{"compound": "RhCo", "space_group": "P-6m2, No. 187", "method": "SevenNet-l3i5 (machine-learned potential)", "elastic tensor component C44 [GPa]": 67.82, "VRH Poisson's ratio": 0.323, "polycrystalline longitudinal sound velocity [km/s]": 5.140, "vt (polycrystal) [km/s]": 2.627, "Debye temperature from elastic constants [K]": 377.0}
{"compound": "HfCoNiSi2", "space_group": "I-4m2, No. 119", "method": "MACE-MPA-0 (machine-learned potential)", "elastic tensor component C44 [GPa]": 97.72}
{"compound": "NiZnInSb", "space_group": "P3m1, No. 156", "method": "SevenNet-0 (machine-learned potential)", "elastic tensor component C44 [GPa]": 13.53, "VRH Poisson's ratio": 0.408, "polycrystalline longitudinal sound velocity [km/s]": 3.346, "vt (polycrystal) [km/s]": 1.317, "Debye temperature from elastic constants [K]": 164.7}
{"compound": "1T-hafnium diselenide", "space_group": "P-3m1, No. 164", "method": "PBE+D3(BJ)", "elastic tensor component C44 [GPa]": 14.15}
{"compound": "Ag3Al4", "space_group": "I4/mmm", "method": "SevenNet-l3i5 (machine-learned potential)", "elastic tensor component C44 [GPa]": 20.88, "VRH Poisson's ratio": 0.399}
{"compound": "tetragonal TlInTe2", "space_group": "I4/mcm", "expt.": "Debye temperature = 148 K (TlSe type)", "method": "MACE-MPA-0 (machine-learned potential)", "elastic tensor component C44 [GPa]": 10.10, "VRH Poisson's ratio": 0.294, "polycrystalline longitudinal sound velocity [km/s]": 2.247, "vt (polycrystal) [km/s]": 1.214, "Debye temperature from elastic constants [K]": 123.3}
{"compound": "silver indium telluride", "space_group": "I-42d, No. 122", "expt.": "longitudinal speed of sound = 3.12 km/s (at room temperature, by ultrasonic pulse-echo, on a polycrystal), transverse speed of sound = 1.516 km/s (diamond-like, ceramic, ultrasonic resonance interference), Debye temperature = 155.9 K (extrapolated to 0 K)", "method": "DFT (PBEsol)", "elastic tensor component C44 [GPa]": 20.20, "VRH Poisson's ratio": 0.353, "polycrystalline longitudinal sound velocity [km/s]": 3.258, "vt (polycrystal) [km/s]": 1.552, "Debye temperature from elastic constants [K]": 162.0}
{"compound": "KYCdN2", "space_group": "P-4m2, No. 115", "method": "DFT (r2SCAN)", "elastic tensor component C44 [GPa]": 5.63, "VRH Poisson's ratio": 0.297}
{"compound": "BaSrZnAs2", "space_group": "P3m1, No. 156", "method": "DFT (PBEsol)", "elastic tensor component C44 [GPa]": 28.45}
{"compound": "Ru2RhCoAl4", "space_group": "P4/mmm, No. 123", "method": "SevenNet-0 (machine-learned potential)", "elastic tensor component C44 [GPa]": 65.49}
{"compound": "LiO4I", "space_group": "I41/a, No. 88", "method": "MACE-MPA-0+D3(BJ) (machine-learned potential)", "remark": "doubtful: it relaxed to a cell whose proportions differ from the given one's by over 8%", "elastic tensor component C44 [GPa]": 16.86, "VRH Poisson's ratio": 0.280}
{"compound": "La2BiAlO6", "space_group": "R-3, No. 148", "method": "MACE-MPA-0 (machine-learned potential)", "elastic tensor component C44 [GPa]": 27.94, "VRH Poisson's ratio": 0.370, "polycrystalline longitudinal sound velocity [km/s]": 4.958, "vt (polycrystal) [km/s]": 2.252, "Debye temperature from elastic constants [K]": 313.4}
{"compound": "Hf2CO", "space_group": "R-3m", "method": "MACE-MPA-0 (machine-learned potential)", "elastic tensor component C44 [GPa]": 92.99, "VRH Poisson's ratio": 0.280, "polycrystalline longitudinal sound velocity [km/s]": 5.240, "vt (polycrystal) [km/s]": 2.899, "Debye temperature from elastic constants [K]": 417.8}
{"compound": "chalcopyrite magnesium silicon arsenide", "method": "r2SCAN+rVV10", "elastic tensor component C44 [GPa]": 47.38, "VRH Poisson's ratio": 0.296, "polycrystalline longitudinal sound velocity [km/s]": 5.495, "vt (polycrystal) [km/s]": 2.957, "Debye temperature from elastic constants [K]": 344.6}
{"compound": "IrCoCdSi", "space_group": "P4mm, No. 99", "method": "PET-OMat-S (machine-learned potential)", "elastic tensor component C44 [GPa]": 66.95, "VRH Poisson's ratio": 0.307, "polycrystalline longitudinal sound velocity [km/s]": 4.759, "vt (polycrystal) [km/s]": 2.514, "Debye temperature from elastic constants [K]": 346.8}
{"compound": "AlBAsSb", "space_group": "R3m", "method": "SevenNet-0 (machine-learned potential)", "remark": "doubtful: it relaxed to a cell whose proportions differ from the given one's by over 8%", "elastic tensor component C44 [GPa]": 21.70, "VRH Poisson's ratio": 0.386, "theoretical Vickers hardness (Hv, empirical model) [GPa]": 2.634, "polycrystalline longitudinal sound velocity [km/s]": 4.404, "vt (polycrystal) [km/s]": 1.901, "Debye temperature from elastic constants [K]": 234.9}
{"compound": "Ge4Te3S", "space_group": "R3m, No. 160", "method": "MACE-MPA-0 (machine-learned potential)", "elastic tensor component C44 [GPa]": 20.40, "highest phonon frequency at q = 0 for the cell used in the calculation [cm⁻¹]": 207.7, "GeTe–GeS mixing energy (R3m endmembers as reference) [meV atom⁻¹]": 4.228, "VRH Poisson's ratio": 0.294, "polycrystalline longitudinal sound velocity [km/s]": 3.124, "vt (polycrystal) [km/s]": 1.686}
{"compound": "cadmium metastannate", "space_group": "R32, No. 155", "method": "MACE-MPA-0 (machine-learned potential)", "elastic tensor component C44 [GPa]": 45.91}
{"compound": "LiAgO", "space_group": "I4/mmm, No. 139", "method": "SevenNet-0 (machine-learned potential)", "elastic tensor component C44 [GPa]": 13.90, "VRH Poisson's ratio": 0.311, "polycrystalline longitudinal sound velocity [km/s]": 3.873, "vt (polycrystal) [km/s]": 2.029, "Debye temperature from elastic constants [K]": 281.0}
{"compound": "InAl3C3", "space_group": "P-6m2", "method": "PET-OMAD-S (machine-learned potential)", "elastic tensor component C44 [GPa]": 17.37, "VRH Poisson's ratio": 0.367}
{"compound": "CaMg9Fe2", "space_group": "P6/mmm, No. 191", "method": "MACE-MPA-0 (machine-learned potential)", "elastic tensor component C44 [GPa]": 18.81, "highest phonon frequency at q = 0 for the cell used in the calculation [cm⁻¹]": 251.2, "VRH Poisson's ratio": 0.261, "polycrystalline longitudinal sound velocity [km/s]": 5.116, "vt (polycrystal) [km/s]": 2.908, "Debye temperature from elastic constants [K]": 345.9}
{"compound": "YGaO3", "space_group": "R32, No. 155", "method": "DFT (r2SCAN)", "elastic tensor component C44 [GPa]": 63.13, "VRH Poisson's ratio": 0.332, "polycrystalline longitudinal sound velocity [km/s]": 6.885, "vt (polycrystal) [km/s]": 3.455, "Debye temperature from elastic constants [K]": 503.5}
{"compound": "Al2NP", "space_group": "R3m, No. 160", "method": "SevenNet-l3i5+D3(BJ) (machine-learned potential)", "elastic tensor component C44 [GPa]": 26.05, "VRH Poisson's ratio": 0.354, "theoretical Vickers hardness (Hv, empirical model) [GPa]": 5.398}
{"compound": "Fe2Co4InAl", "space_group": "R-3m, No. 166", "method": "PET-OMat-S (machine-learned potential)", "elastic tensor component C44 [GPa]": 70.12}